- CsCl-type NiAl: DFT-r2SCAN cell parameter a 2.8638 Å; vs experiment: a = 2.89 Å (β, CsCl type, 298 K)
- ZrPtGa (space group P-62c, #190): DFT-r2SCAN cell parameter a 7.151 Å, lattice parameter c 7.132 Å; vs experiment: a = 7.145, c = 7.063 Å (X-ray diffraction)
- Gd-substituted polar orthorhombic ZrO2 with Gd on 6.25% of cation sites and 1.56% of the O sites vacant to compensate it, (001) thin film under +3% biaxial strain, one quasirandom Zr30Gd2O63 supercell: DFT-PBEsol (remark: not checked against measurements) a-axis lattice constant 5.420 Å, lattice parameter b 5.229 Å, lattice constant c 5.021 Å
- Bi-substituted polar orthorhombic ZrO2 with Bi on 12.5% of cation sites and 3.12% of the O sites vacant to compensate it, zero pressure, one Zr28Bi4O62 SQS: r²SCAN+rVV10 (remark: not checked against measurements) a-axis lattice constant 5.347 Å, lattice parameter b 5.113 Å, lattice constant c 5.136 Å
- polar orthorhombic (Pca21) HfO2, (111) film at -2% biaxial strain: DFT-PBEsol (remark: not checked against measurements) a-axis lattice constant 5.181 Å, lattice parameter b 4.982 Å, lattice constant c 5.010 Å
- Yb-substituted polar orthorhombic HfO2 with Yb on 6.25% of cation sites and 1.56% of the O sites vacant to compensate it, zero pressure, one Hf30Yb2O63 SQS: DFT-HSE06 (remark: not checked against measurements) a-axis lattice constant 5.255 Å, lattice parameter b 5.047 Å, lattice constant c 5.087 Å
- Ba-substituted polar orthorhombic Hf0.5Zr0.5O2 with Ba on 3.12% of cation sites and 1.56% of the O sites vacant to compensate it, (001) thin film under +2% biaxial strain, one quasirandom Zr16Hf15BaO63 supercell: DFT-r2SCAN (remark: not checked against measurements) a-axis lattice constant 5.394 Å, lattice parameter b 5.156 Å, lattice constant c 5.053 Å
- LaPd2Al3 (space group P6/mmm, #191): DFT-r2SCAN cell parameter a 5.503 Å, lattice parameter c 4.253 Å; vs experiment: a = 5.508, c = 4.227 Å (diffraction)